DFT results

| Crystal | Symmetry | System | Functional | Result | experiment |
|---|---|---|---|---|---|
| In3P2As | I-4m2 | - | GGA-PBEsol | shear modulus (Hill average) 30.32 GPa; Young's modulus (Hill average) 78.32 GPa; elastic constant C11 109.9 GPa; elastic constant C12 28.55 GPa; elastic constant C13 49.48 GPa | - |
| IrCu | P-6m2 | - | PET-MAD-S 1.6 (machine-learned potential) | shear modulus (Hill average) 92.90 GPa; Young's modulus (Hill average) 244.5 GPa; elastic constant C11 409.8 GPa; elastic constant C12 169.6 GPa; elastic constant C13 139.8 GPa; elastic constant C33 305.6 GPa | - |
| InBNP | No. 156 | - | PET-OMAD-S (machine-learned potential) | shear modulus (Hill average) 65.22 GPa; Young's modulus (Hill average) 167.9 GPa; elastic constant C11 229.3 GPa; elastic constant C12 72.78 GPa; elastic constant C13 66.32 GPa; elastic constant C33 325.0 GPa | - |
| lithium hydride (LiH) | No. 225 | at a pressure of 10 GPa | GGA-PBEsol | shear modulus (Hill average) 65.25 GPa; Young's modulus (Hill average) 149.1 GPa; elastic constant C11 169.7 GPa; elastic constant C12 19.35 GPa; elastic constant C44 59.37 GPa | LiH (Fm-3m) at ambient pressure: shear modulus 35.9 GPa (polycrystal, 298 K, 6Li isotope, ultrasound), Young's modulus 79.3 GPa (polycrystal, 298 K, 7Li isotope, Voigt average of single-crystal constants, ultrasound), C11 63.6 GPa (single crystal, ultrasonic sound velocity), C12 15 GPa (single crystal, 298 K, natural Li isotopes, adiabatic), C44 47.2 GPa (0 K, adiabatic, 7Li isotope) |
| intermetallic Sc2ZnCd | No. 225 | - | PET-OMAD-S (machine-learned potential) | shear modulus (Hill average) 33.35 GPa; Young's modulus (Hill average) 86.67 GPa; highest zone-centre vibration of the computed cell 205.8 cm⁻¹; energy of mixing from ScZn and ScCd in the Pm-3m structure 24.06 meV/atom; Poisson's ratio (Hill average) 0.299; longitudinal speed of sound in a polycrystal 4.539 km/s | - |
| intermetallic WRuCuAl5 | No. 123 | - | GGA-PBEsol | shear modulus (Hill average) 100.6 GPa; Young's modulus (Hill average) 250.5 GPa; elastic constant C11 255.8 GPa; elastic constant C12 141.8 GPa; elastic constant C13 97.92 GPa; elastic constant C33 286.6 GPa | - |
| NaCl-type KI | - | - | DFT-LDA | shear modulus (Hill average) 7.38 GPa; Young's modulus (Hill average) 19.23 GPa; elastic constant C11 40.85 GPa; elastic constant C12 3.85 GPa; elastic constant C44 3.55 GPa | shear modulus 5.96 GPa, Young's modulus 15.34 GPa (NaCl structure, polycrystal, 298 K, Voigt-Reuss-Hill average of single-crystal constants, from single-crystal elastic constants), C11 26.7 GPa (single crystal, 293 K, ultrasonic), C12 4.4 GPa (single crystal, 298 K), C44 3.7 GPa (rocksalt) |
| cubic BN | - | - | DFT-LDA | shear modulus (Hill average) 402.2 GPa; Young's modulus (Hill average) 904.2 GPa; elastic constant C11 820.3 GPa; elastic constant C12 191.3 GPa; elastic constant C44 474.1 GPa | shear modulus 399 GPa (zincblende, single crystal, Brillouin scattering), Young's modulus 890 GPa (cubic, polycrystal, sintered single-phase compact), C11 820 GPa (cubic (c-BN)), C12 190 GPa (cubic (c-BN)), C44 480 GPa |
| SiGe | No. 44 | - | GGA-PBEsol | shear modulus (Hill average) 40.53 GPa; Young's modulus (Hill average) 102.8 GPa; Poisson's ratio (Hill average) 0.268; Vickers hardness (empirical estimate) 6.120 GPa; longitudinal speed of sound in a polycrystal 5.868 km/s; transverse speed of sound in a polycrystal 3.302 km/s | - |
| rutile SnO2 | No. 136 | - | PET-OMAD-S (machine-learned potential) | shear modulus (Hill average) 61.72 GPa; Young's modulus (Hill average) 166.4 GPa; elastic constant C11 194.2 GPa; elastic constant C12 178.5 GPa; elastic constant C13 136.5 GPa; elastic constant C33 387.4 GPa | shear modulus 101.7 GPa, Young's modulus 263 GPa (298 K), C11 261.7 GPa (cassiterite (rutile structure), 298 K), C12 177 GPa (single crystal, ultrasonic pulse superposition), C13 156 GPa (single crystal, ultrasonic pulse superposition), C33 449.6 GPa (single crystal) |
| intermetallic Ru3OsAl8 | No. 71 | - | PET-OMAD-S (machine-learned potential) | shear modulus (Hill average) 110.9 GPa; Young's modulus (Hill average) 273.7 GPa; highest zone-centre vibration of the computed cell 433.8 cm⁻¹; energy of mixing from OsAl2 and RuAl2 in the I4/mmm structure 0.331 meV/atom; Poisson's ratio (Hill average) 0.234; longitudinal speed of sound in a polycrystal 6.674 km/s | - |
| intermetallic CoRuAl2 | No. 123 | superlattice with 1/1 periodicity | r²SCAN | shear modulus (Hill average) 126.6 GPa; Young's modulus (Hill average) 315.1 GPa; Drude plasma energy (mean over directions) 5.459 eV; Drude plasma energy (in the basal plane) 5.682 eV; Drude plasma energy (along c) 4.985 eV; resistivity times mean free path, ρλ (mean over directions) 10.46 10⁻¹⁶ Ω m² | - |
| C15 LaRh2 | - | using the LaPt2 cell parameters | GGA-PBEsol | shear modulus (Hill average) 38.29 GPa; Young's modulus (Hill average) 103.1 GPa; elastic constant C11 145.5 GPa; elastic constant C12 95.57 GPa; elastic constant C44 51.03 GPa; Drude plasma energy (mean over directions) 3.465 eV | - |
| beta-BeO | - | sheared by +1.5% between the [100] and [001] axes | GGA-PBEsol | shear modulus (Hill average) 128.0 GPa; Young's modulus (Hill average) 318.2 GPa; energy relative to the unstrained cell 0.649 meV/atom; shear stress 1.935 GPa; Poisson's ratio (Hill average) 0.243 | unstrained BeO (P63mc): Poisson's ratio 0.252 (ceramic, 99.5% pure, density 2.86 g/cm3, acoustic microscopy pulse echo); unstrained BeO (bromellite, P63mc): shear modulus 162 GPa (isotropic average); unstrained BeO (wurtzite, P63mc): Young's modulus 350 GPa (ceramic) |
| O3-NaRhO2 | - | - | DFT-LDA | shear modulus (Hill average) 76.19 GPa; Young's modulus (Hill average) 194.2 GPa; elastic constant C11 309.5 GPa; elastic constant C12 105.0 GPa; elastic constant C13 85.33 GPa | - |
| vanadium zirconium titanium nitride (VZrTi2N2) | No. 38 | - | PET-OMAD-S (machine-learned potential) | shear modulus (Hill average) 128.9 GPa; Young's modulus (Hill average) 320.5 GPa; Poisson's ratio (Hill average) 0.244; longitudinal speed of sound in a polycrystal 8.026 km/s; transverse speed of sound in a polycrystal 4.672 km/s; elastic Debye temperature 665.5 K | - |